Computed values

Q: What does DFT (LDA) give for NbP2 (space group C2/m) (remark: doubtful: it includes the strain energy of another functional's geometry)?
A: The E_form is -0.78 eV per atom.

Q: What does PBE+D3(BJ)+SOC give for Al5InP4As2 (space group Cm, monoclinic) (remark: doubtful: it includes the strain energy of another functional's geometry)?
A: The E_form is -0.44 eV per atom.

Q: What does MS2 give for HfZrSn2S8 (space group C222, orthorhombic) (remark: doubtful: it includes the strain energy of another functional's geometry)?
A: The E_form is -0.90 eV per atom.

Q: What does rev-vdW-DF2 give for a sheet of Sn2Ge2SeTe3 (space group Pm) (1 layer)?
A: The E_form is -0.14 eV per atom.

Task: estimate the PET-MAD-S 1.6+D3(BJ) (machine-learned potential) result for Bi4S3Te3 (space group C2/m, monoclinic).
Answer: E_form -0.37 eV per atom

Q: What does DFT-PBE give for In2Ga2AlSb5 (space group Cm)?
A: The E_form is -0.14 eV per atom.

Q: What does DFT (LDA) give for CoPdGeSi (space group P4mm, tetragonal) (remark: doubtful: it includes the strain energy of another functional's geometry)?
A: The E_form is -0.34 eV per atom.

Q: What does MACE-MPA-0 (machine-learned potential) give for Mn3Co3AsSbP (space group P-6, hexagonal)?
A: The E_form is -0.29 eV per atom.

Q: What does optB88-vdW give for CuAgZn4In2Se8 (space group Amm2, orthorhombic) (remark: doubtful: it includes the strain energy of another functional's geometry)?
A: The E_form is -0.54 eV per atom.

Q: What does DFT (LDA) give for Mg8SnSi2Ge (space group I4/mmm) (remark: doubtful: it includes the strain energy of another functional's geometry)?
A: The E_form is -0.20 eV per atom.

Q: What does PET-OMAD-S (machine-learned potential) give for Ru2PSb (space group Pmn21)?
A: The E_form is -0.30 eV per atom.

Q: What does DFT-r2SCAN give for Pb3ZrHfSnO9 (space group Cm, monoclinic) (remark: doubtful: it includes the strain energy of another functional's geometry)?
A: The E_form is -2.46 eV per atom.

Task: estimate the SevenNet-l3i5+D3(BJ) (machine-learned potential) result for quartz (silica) (space group P3_221, trigonal).
Answer: E_form -2.82 eV per atom
When it is measured, the formation enthalpy is -910.9 kJ/mol (low quartz (α-quartz), 298 K).

Task: estimate the DFT-PBE result for Ga4SbAs3 (space group P-43m, cubic).
Answer: E_form -0.28 eV per atom

Task: estimate the MACE-MPA-0 (machine-learned potential) result for S-phase MgCuAl2.
Answer: E_form -0.17 eV per atom
Experiment gives it a formation enthalpy of -63.3 kJ/mol, or -0.164 eV per atom.

Task: estimate the DFT-PBEsol result for lanthanum yttrium oxide (space group C2/m, monoclinic).
Answer: E_form -3.56 eV per atom